DFT results

crystal, space group, system, method, remark, result, expt.
ZrSn3SSe7, P3m1, -, rVV10, doubtful: the gap is so narrow that the bands may be inverted, electron band mass 0.47 m_0, -
Pb2AlNbO6, Fm-3m, -, DFT-HSE06, -, enthalpy of formation -2.2 eV/atom, -
BeCdZn2Te4, Cm, -, DFT-PBEsol, -, maximum phonon frequency at Γ (simulation cell) 446.8 cm^-1; mixing energy relative to BeZnTe2 and CdZnTe2 in the Cm structure 22.59 meV per atom, -
Ca2La4Co3Ni, Cm, -, DFT (LDA), -, electronic DOS in a window of about ±0.4 eV centered on the Fermi energy 1.218 states/eV per atom, -
Sr2Mg2ZnAg3Si4, Cm, -, HISS, -, electronic DOS in a window of about ±0.4 eV centered on the Fermi energy 0.314 states/eV per atom, -
LiTaOsGe, F-43m, -, DFT (LDA), -, directional harmonic mean hole mass ⟨1/mh*⟩⁻¹ 0.466 m_0, -
CsBaSb, P4/nmm, -, r2SCAN0, -, calculated Eg^dir 2.349 eV, -
TaTi3Si4, Pm, -, DFT-HSE06, -, electronic DOS in a window of about ±0.2 eV centered on the Fermi energy 0.373 states/eV per atom, -
Hf4Nb4Ni3Pd, I4mm, -, SevenNet-0 (machine-learned potential), -, G_Hill 20.58 GPa; Young's modulus (Voigt–Reuss–Hill average) 58.82 GPa; maximum phonon frequency at Γ (simulation cell) 184.8 cm^-1; mixing energy relative to HfNbPd and HfNbNi in the P4/nmm structure 14.01 meV per atom; Poisson's ratio (Voigt–Reuss–Hill average) 0.429; vL (polycrystal) 3.882 km/s, -
Hg2Zn3S3Se2, R3m, -, PET-OMat-S (machine-learned potential), -, G_Hill 22.08 GPa; Young's modulus (Voigt–Reuss–Hill average) 58.33 GPa; elastic tensor component C11 79.75 GPa; elastic tensor component C12 39.99 GPa; elastic tensor component C13 35.59 GPa; elastic tensor component C33 109.0 GPa, -
In2AlN3, I-4m2, "+1.5% biaxial strain in the (001) plane, other dimensions held", evGW0@PBEsol, -, calculated Eg^dir 1.080 eV, -
NaLaSn2O6, R3, on the lattice of NaLaTi2O6, SevenNet-l3i5 (machine-learned potential), -, lowest ω_opt(Γ) (< 0 if imaginary) -28.62 cm^-1, -
LaYCu2S4, P-3m1, -0.75% biaxial strain in the (11-20) plane, DFT-r2SCAN, -, ε∞ (isotropic average) 5.112; directionally averaged long-wavelength refractive index 2.261, -
Li2CaSiSe4, I-4, -, PET-MAD-S 1.6 (machine-learned potential), without LO-TO splitting, highest optical phonon frequency at Γ 410 cm^-1, -
Ba4N2HI, R-3m, -, DFT-r2SCAN, -, calculated energy gap 1.4 eV, -
ZnGa2SnN4, I-42m, -, DFT (LDA), -, volume 12 Å^3/atom, -
Ba2MnO3, Immm, -, DFT-r2SCAN, -, net spin moment 0.6 Bohr magnetons per atom, -
RbLiCd3O4, Cm, -, DFT-HSE06, -, average distance from the Rb site to its 6 nearest neighbors 2.936 angstrom, -
HfSnS4, I-4, -, PET-OMat-S (machine-learned potential), -, enthalpy of formation -0.8 eV/atom, -
Mg2Ge2PSb3, C2, -, HLE16, -, directional harmonic mean hole mass ⟨1/mh*⟩⁻¹ 0.165 m_0, -
KTlLi3I5, Cm, -, MACE-MPA-0 (machine-learned potential), -, vt (polycrystal) 0.904 km/s; Debye temperature from elastic wave velocities 91.76 K, -
zinc-blende ZnSe, -, at 2 GPa, DFT (LDA), without LO-TO splitting, highest optical phonon frequency at Γ 229 cm^-1, "ZnSe (zinc blende, F-43m) at ambient pressure: highest zone-centre phonon 205 cm⁻¹ (powder, 300 K, Raman scattering)"
CdAl2GeSbAs3, Cm, -, DFT-r2SCAN, -, enthalpy of formation -0.3 eV/atom, -
W2Mo2S7Se, P3m1, -1.5% biaxial strain in the (0001) plane, r2SCAN+D3(BJ), -, lattice constant a 3.135 angstrom; lattice constant c 25.08 angstrom; density 6.712 g/cm³; mean nearest-neighbour (NN) spacing 2.403 angstrom; minimum first-shell distance around Mo 2.385 angstrom; maximum distance from Mo to its first-shell neighbors 2.501 angstrom, -
YInSc2Te2, P4mm, +0.8% biaxial strain in the (001) plane, PET-OMat-S (machine-learned potential), -, volume 27 Å^3/atom, -
Ni3In2Ge, P6/mmm, on the lattice of Ni3In2Sn, DFT-r2SCAN, without LO-TO splitting, highest optical phonon frequency at Γ 248 cm^-1, -
Cd5MgSe4Te2, P3m1, -, SCAN0, -, calculated Eg^dir 1.867 eV, -
TaNbPt2, C2/m, +2.4% biaxial strain in the (001) plane, vdW-DF2, -, electronic DOS in a window of about ±0.2 eV centered on the Fermi energy 1.047 states/eV per atom; strain energy 21.11 meV per atom; avg. in-plane stress (+ = tension) 7.280 GPa, -
hafnium(IV) nitride, C2/m, "-2.25% biaxial strain in the (001) plane, other dimensions held", DFT-PBEsol, doubtful, static dielectric constant ε0 37, "Hf3N4 (amorphous): static permittivity 30 (film, grown by atomic layer deposition)"
Ga2Al4InP7, Cm, -, DFT-r2SCAN, doubtful, electron band mass 0.36 m_0, -
AlBN2, P-4m2, +1.5% biaxial strain in the (110) plane, TM, -, volume 8 Å^3/atom, -
CdZnSe2, Pmc21, -, PET-OMAD-S (machine-learned potential), -, volume 25 Å^3/atom, -